r2SCAN+rVV10 run on B20 MnSi (P213) (remark: doubtful: it includes the strain energy of another functional's geometry) finished: ΔH_f = -0.4 eV per atom; vs measured: formation enthalpy -60.7 kJ/mol, or -0.315 eV/atom (298 K)
MACE-MPA-0 (machine-learned potential) run on WTi3Si4 (Pm, monoclinic), at 2.5 GPa finished: volume = 14 Å3/atom
DFT-PBE run on MgZn5O6 (P3m1, trigonal) finished: conduction-band effective mass = 0.18 m₀
HSEsol run on K4CrPtF12 (R-3m, rhombohedral), +1% biaxial strain in the (0001) plane finished: computed band gap E_g = 0.0 eV
optB88-vdW run on WC-type MoP finished: volume = 15 Å3/atom; vs measured: volume 14.35 Å³/atom (diffraction)
DFT-PBE run on BiVTe3, sheet, on the lattice of BiSbTe3 finished: largest local magnetic moment (spin contribution) = 2.136 Bohr magnetons
Tersoff (force field) run on wurtzite GaAs (P63mc, hexagonal), -0.75% biaxial strain in the (0001) plane finished: volume = 22 Å3/atom; vs measured: unstrained GaAs (F-43m): volume 22.59 Å³/atom (diffraction)
DFT-PBEsol run on KLaAu4O8 (I-4, tetragonal) finished: crystallographic density D_x = 9.273 g cm⁻³, mean NN distance = 2.086 angstrom, lattice parameter a = 6.210 angstrom, unit-cell edge length c = 10.16 angstrom, ⟨d⟩ from the K site to its 8 NNs = 2.716 angstrom
DFT-PBE run on CrPtO2 (C2/m, monoclinic) (remark: doubtful: it includes the strain energy of another functional's geometry) finished: ΔH_f = -1.4 eV per atom
MACE-MPA-0+D3(BJ) (machine-learned potential) run on ordered AlSe0.875S0.125 (Cm, monoclinic) finished: ΔH_f = -0.7 eV per atom
PBE+U run on BiCo3F12 (Im-3m) finished: ΔH_f = -2.3 eV per atom
mBJ run on Sr2GaTaO6 (I4/m, tetragonal), +1% biaxial strain in the (001) plane (remark: doubtful) finished: direction-averaged hole mass m_h (harmonic mean) = 1.691 m₀